Computed values

| Formula | Space group | Case | Functional | Remark | Result | observed |
|---|---|---|---|---|---|---|
| ScGa2AlN4 | Cmmm | under biaxial strain of +2% in the (010) plane | mBEEF | - | energy relative to the unstrained cell 9.021 meV/atom; mean in-plane stress, positive in tension 5.922 GPa | - |
| wurtzite-derived Mg2PN3 | - | under biaxial strain of +2% in the (100) plane | DFT-r2SCAN | - | volume 11.1 Å³ per atom | unstrained Mg2PN3 (Cmc21): volume 10.87 Å³/atom (diffraction) |
| Ir2CoNi | C2/m | - | DFT-HSE06 | without LO-TO splitting | top optical phonon 261 cm⁻¹ | - |
| Hg3ZnSeSTe2 | Amm2 | - | DFT (LDA) | - | energy of formation -0.26 eV per atom | - |
| Pb4Zn2Se5Te | P-3m1 | - | BEEF-vdW | - | density of states within about 0.4 eV of the Fermi level 0.083 states/eV per atom | - |
| Zr2PtPdGa2 | P-6m2 | - | HISS+SOC | - | density of states within about 0.2 eV of the Fermi level 0.425 states/eV per atom | - |
| HfTi2Hg3 | P4/mmm | - | DFT-HSE06 | - | volume 19.2 Å³ per atom | - |
| TlRhF6 | R-3 | - | WC | - | energy of formation -1.61 eV per atom | - |